We ran MACE-MPA-0 (machine-learned potential) on ordered Cd0.4Zn0.6S0.4Se0.6 [Imm2] and found that its bulk modulus K is 53 GPa.
When CaCl6GeNa2 [R3] (under biaxial strain of -2.25% in the (0001) plane) is calculated with r2SCAN, the static dielectric constant ε0 is 13.7.
We ran SevenNet-l3i5 (machine-learned potential) on C2TiV2 [R-3m] and found that its second-order elastic constant C44 is 86.34 GPa, its ν (Hill average) is 0.229, its polycrystalline longitudinal elastic wave velocity vl is 7.133 km/s, its vt (polycrystal) is 4.230 km/s and its ΘD (elastic) is 630.0 K.
We ran PBEsol on AlIn2P2Sb [P3m1] (remark: doubtful) and found that its κph ∥ c at 300 K is 24.14 W/m-K.
When ordered Sr2.5Ca0.5Ag2Li [C2/m] is calculated with PBEsol, the lowest zone-centre optic mode frequency (negative when imaginary) is 37.49 cm-1.
When B2O6PbSn [R-3] (+1% strain applied along the [0001] axis) is calculated with r2SCAN, the computed minimum direct energy gap is 4.638 eV.
We ran LDA on ordered In0.5Al2.5As2Bi [P3m1] and found that its electronic density of states near the Fermi level (within about 0.4 eV) is 0.161 states/eV per atom.
When Al2GaN3 (alloy, P63mc) is measured, the refractive index is 2.176 (film, in the basal plane, prism coupling at 632.8 nm). When Al2GaN3 [P63mc] (at p = 12 GPa) is calculated with HSE06+BSE, the refractive index n at 589 nm with electron-hole interaction is 2.227.